First-principles data

PBEsol gives SnAl$_{7}$ (space group P4/mmm) a ΔH$_{f}$ of 0.07 eV per atom.
r2SCAN gives Cd3S2Se (space group Cm) a ΔH$_{f}$ of -0.78 eV per atom.
PBE predicts that Sc$_{2}$FeSi$_{2}$ (space group C2/m) has a ΔH$_{f}$ of -0.77 eV per atom.
PET-MAD-S 1.6 (machine-learned potential) gives Al5GaAs6 (space group P31m) a ΔH$_{f}$ of -0.58 eV per atom.
r2SCAN predicts that CrCo3Si4 (space group R3) (remark: doubtful: it includes the strain energy of another functional's geometry) has a ΔH$_{f}$ of -0.35 eV per atom.
AM05 predicts that TiVCd (space group I4mm) (remark: doubtful: it includes the strain energy of another functional's geometry) has a ΔH$_{f}$ of 0.11 eV per atom.
MACE-MPA-0 (machine-learned potential) gives Ti$_{3}$SSe$_{5}$ (space group P3m1) (remark: doubtful: it includes the strain energy of another functional's geometry) a ΔH$_{f}$ of -1.11 eV per atom.
In the lab, GaSb (F-43m) shows a formation enthalpy of -42 kJ/mol (298 K, thermochemical tables). PBE gives GaSb (space group P4/mmm) a ΔH$_{f}$ of 0.11 eV per atom.